Computed values

Crystal; Space group; System; Functional; Result; experimental value
Cd2HgTe3; I-4m2; P substituting for Te (next to 4 Cd), 1 in 15; PBEsol; "lattice constant a 4.563 angstrom; cell parameter along the c axis 19.29 angstrom; mean distance between the dopant and its 4 nearest neighbours 2.493 angstrom; relative variation of the volume per atom -2.419 %"; -
Pb2SeTe; R-3m; Al substituting for Pb, 1 in 14; PBEsol; "lattice constant a 4.417 angstrom; cell parameter along the c axis 21.38 angstrom; mean distance between the dopant and its 6 nearest neighbours 2.813 angstrom; relative variation of the volume per atom -2.325 %"; -
Heusler Ni2MnSn; -; -; PBE; "lattice constant a 6.059 angstrom; calculated density 8.692 g/cm3; average nearest-neighbor distance ⟨dNN⟩ 2.623 angstrom; mean interatomic distance between manganese and its 8 nearest neighbouring atoms 2.623 angstrom"; a = 6.052 Å
C1 Re2 Si1 Y1; Cmcm, no. 63; -; PBE; "lattice constant a 3.953 angstrom; cell length b 10.90 angstrom; cell parameter along the c axis 7.273 angstrom; calculated density 10.63 g/cm3; average nearest-neighbor distance ⟨dNN⟩ 2.207 angstrom; mean interatomic distance between silicon and its 6 nearest neighbouring atoms 2.490 angstrom"; -